Q: What does EAM (force field) give for PtNi3Co2Fe2 in I4mm, tetragonal?
A: The V/N is 11 Å3/atom.

Q: What does SevenNet-0 (machine-learned potential) give for In2Al2SiO8 in C2/m?
A: The V/N is 11 Å3/atom.

Q: What does PBE give for Mg4SO3 in Pm-3m, cubic?
A: The V/N is 12 Å3/atom.

Q: What does r²SCAN give for demicheleite-(I) (BiSI) in Pnma, orthorhombic?
A: The V/N is 33 Å3/atom.
When BiSI (Pnma) is measured, the volume is 29.62 Å³/atom (diffraction).

Task: estimate the PBE result for LiSr2Ca2GaAs4 in Cm.
Answer: V/N 26 Å3/atom

Task: estimate the PBEsol result for KScBr4 in Cmmm.
Answer: V/N 34 Å3/atom

Q: What does r2SCAN+D3(BJ)-ATM give for Ta3ZrC4 in Pm-3m, cubic?
A: The V/N is 11 Å3/atom.

Q: What does SCAN give for YLaO3 in P2/m, monoclinic?
A: The V/N is 15 Å3/atom.

Task: estimate the PET-OMat-S+D3(BJ) (machine-learned potential) result for WSSe in R3m, rhombohedral.
Answer: V/N 19 Å3/atom

Q: What does LDA give for MnCo2 in P-3m1?
A: The V/N is 10 Å3/atom.

Task: estimate the PBEsol result for PdNi2Sb4 in C2/m, monoclinic.
Answer: V/N 19 Å3/atom

Task: estimate the PBEsol result for Ag.
Answer: V/N 17 Å3/atom
In experiments on it, the volume is 17.06 Å³/atom (diffraction).

Q: What does LAK give for face-centered cubic Pb?
A: The V/N is 35 Å3/atom.
Measurements on it find a volume of 30.32 Å³/atom (diffraction).

Task: estimate the PET-OMAD-S (machine-learned potential) result for AlSc3YN5 in Cm, monoclinic.
Answer: V/N 11 Å3/atom

Task: estimate the PBEsol result for In5GaSb3As3 in Cm.
Answer: V/N 30 Å3/atom

Q: What does PBE give for Al2NiTa in I-4m2, tetragonal?
A: The V/N is 15 Å3/atom.

Q: What does PBE give for TiTaGe2Si2 in C2?
A: The V/N is 15 Å3/atom.

Q: What does rigid-ion Morse (force field) give for SnGeO4 in P21/c?
A: The V/N is 10 Å3/atom.

Task: estimate the PET-MAD-S 1.6 (machine-learned potential) result for Ru4Nb3Ta in Cmmm, orthorhombic.
Answer: V/N 16 Å3/atom

Task: estimate the PBEsol result for Ba2F2ClI in P4mm, tetragonal.
Answer: V/N 26 Å3/atom

Task: estimate the PET-OMAD-S (machine-learned potential) result for Pt2GeSi in Pmn21, orthorhombic.
Answer: V/N 15 Å3/atom

Task: estimate the PBEsol result for L12 Pt3Pd.
Answer: V/N 15 Å3/atom

Q: What does LDA give for MgHg3S2O2 in P3m1?
A: The V/N is 19 Å3/atom.

Task: estimate the PET-OMat-S (machine-learned potential) result for Al3InGa2As6 in P1.
Answer: V/N 25 Å3/atom